Computed values

r2SCAN gives Mo5SiP4 (P-6m2) a bulk modulus of 225 GPa.

r2SCAN predicts that CaLa2Si2S2 (R-3m) has a bulk modulus of 73 GPa.

r2SCAN predicts that Zr2CuGa3 (Cm) has a bulk modulus of 128 GPa.

r²SCAN+rVV10 predicts that MoTeSe (R3m) has a bulk modulus of 45 GPa.

r²SCAN+U gives LiCuO2 (P2_1/c) a bulk modulus of 88 GPa.

r²SCAN+D4 predicts that GeSe (P3m1) has a bulk modulus of 23 GPa. As measured, GeSe (Pnma) has a bulk modulus of 37.9 GPa.

r2SCAN predicts that Cu2GaO4 (R-3m) has a bulk modulus of 191 GPa.

r2SCAN gives Sc2TaB6 (P6/mmm) a bulk modulus of 232 GPa.

r²SCAN+rVV10 predicts that TlYTe4 (P4/nbm) has a bulk modulus of 37 GPa.

r²SCAN+rVV10 predicts that Sc3SbTe2 (Cmcm) has a bulk modulus of 70 GPa.

r²SCAN+rVV10 predicts that YAl3(BO3)3(OH)3 (Cc) has a bulk modulus of 171 GPa.

r²SCAN+rVV10 gives Pr4BiPdSe3 (Amm2) a bulk modulus of 75 GPa.

r²SCAN+U predicts that BaPbMnTiO6 (R3m) has a bulk modulus of 108 GPa.

r2SCAN predicts that Hf4CN3 (Cmmm) has a bulk modulus of 272 GPa.

PBEsol predicts that Mo2Si5 (I4/mmm) has a bulk modulus of 196 GPa.

r²SCAN+rVV10 predicts that C2H4B7N7 (Pm) has a bulk modulus of 118 GPa.

r2SCAN predicts that BaLaZnTl (F-43m) has a bulk modulus of 36 GPa.

r²SCAN+rVV10 predicts that Dy9H11S8 (R-3m) has a bulk modulus of 96 GPa.

PBEsol predicts that MgSc3N4 (Pm-3m) has a bulk modulus of 194 GPa.

r2SCAN predicts that Ga2AlP3 (I-4m2) has a bulk modulus of 89 GPa.

PBEsol predicts that Li2CoZnH6 (Fm-3m) has a bulk modulus of 76 GPa.

r2SCAN predicts that HfMoTe2S2 (P3m1) has a bulk modulus of 26 GPa.

r2SCAN predicts that Ir3Sn3Ge4 (Im-3m) has a bulk modulus of 144 GPa.

r²SCAN+rVV10 predicts that CdP2 (Pna21) has a bulk modulus of 65 GPa.

r2SCAN gives Mn3Sb (I4/mmm) a bulk modulus of 80 GPa.

r²SCAN+rVV10 gives Sc4OsCl4 (C2/c) a bulk modulus of 59 GPa.

r2SCAN gives Mn10FeGe9N20 (I-4) a bulk modulus of 168 GPa.

r²SCAN+rVV10 predicts that Bi4CuSnIr7Se11 (R3) has a bulk modulus of 129 GPa.

r2SCAN predicts that NbMo3N (P4/nmm) has a bulk modulus of 290 GPa.

r2SCAN predicts that TiSnF6 (R-3) has a bulk modulus of 10 GPa.

r2SCAN predicts that PbHfO4 (Cmmm) has a bulk modulus of 183 GPa.

r2SCAN predicts that Pt13Ag3 (P-6m2) has a bulk modulus of 232 GPa.